crystal & space group & case & method & remark & result & measured \\
\hline
TiSn2SiO8 & Cmm2 & - & MACE-MPA-0 (machine-learned potential) & - & lowest Γ-point phonon frequency excluding acoustic modes (imaginary reported as negative) 132.4 cm^-1 & - \\
TiSn$_{2}$S$_{4}$Se$_{2}$ & - & two-dimensional (2D) nanosheet & DFT-PBE & doubtful & valence band maximum below the vacuum level 6.06 eV & - \\
V$_{3}$MoNi$_{8}$ & C2/m, #12 & - & MACE-MPA-0 (machine-learned potential) & - & mean atomic volume 11.7 Å^3/atom & - \\
Hf2Zr5N7 & C2/m & -1.2% biaxial strain in the (010) plane & DFT-PBE & - & density of states N(E) averaged over approximately E$_{F}$ ± 0.4 eV 0.315 states/eV per atom; elastic strain energy 5.321 meV per atom; mean in-plane normal stress in the tension-positive convention -6.174 GPa & - \\
Zr$_{2}$CoCu & Pm, #6 & +1.5% uniaxial strain parallel to [001] & DFT-PBEsol & - & a 3.281 Å; unit-cell parameter b 4.059 Å; c lattice constant 5.276 Å; density ρ 7.708 g/cm^3; mean NN distance 2.623 Å; minimum first-shell distance around Co 2.578 Å & - \\
SiGe & R$\bar{3}$m, #166 & biaxially strained by +1% in the (0001) plane & DFT-PBE & - & a 4.006 Å; c lattice constant 19.39 Å; density ρ 3.724 g/cm^3; mean NN distance 2.430 Å; minimum first-shell distance around Si 2.427 Å; maximum distance from Si to its first-shell neighbors 2.433 Å & - \\
B2 IrGa & - & lattice fixed to that of IrAl & DFT-PBE & doubtful: differences from other cells or methods may come from unequal k-meshes, smearings or other settings & longitudinal sound speed in the polycrystalline material 4.720 km/s; transverse wave speed c$_{T}$ in a polycrystalline solid 2.017 km/s; Debye temperature from elastic wave velocities 283.5 K & - \\
GaP & R-3m & -0.75% biaxial strain in the (0001) plane & DFT (LDA) & - & mean atomic volume 19.8 Å^3/atom & unstrained GaP (F-43m): volume 20.24 Å³/atom (diffraction) \\
Nb$_{4}$CN$_{3}$ & Pm$\bar{3}$m, #221 & lattice fixed to that of Hf$_{4}$CN$_{3}$ & DFT-PBE & - & Poisson's ratio (Hill) 0.267; longitudinal sound speed in the polycrystalline material 6.960 km/s; transverse wave speed c$_{T}$ in a polycrystalline solid 3.927 km/s; Debye temperature from elastic wave velocities 570.1 K & - \\
Al2Ga6Te3Se3S2 & Pm & at 1.5 GPa & GLLB-SC & - & hole effective mass m$_{h}$* harmonically averaged over directions 0.338 mₑ & - \\
Mg$_{2}$Cd$_{3}$S$_{4}$Se & R3m, #160 & - & SevenNet-0 (machine-learned potential) & - & elastic constant C$_{44}$ 10.10 GPa & - \\
K$_{3}$Cu$_{3}$As$_{2}$ & R$\bar{3}$m, #166 & - & HSEsol & - & calculated direct gap E$_{g}$,dir 2.176 eV & - \\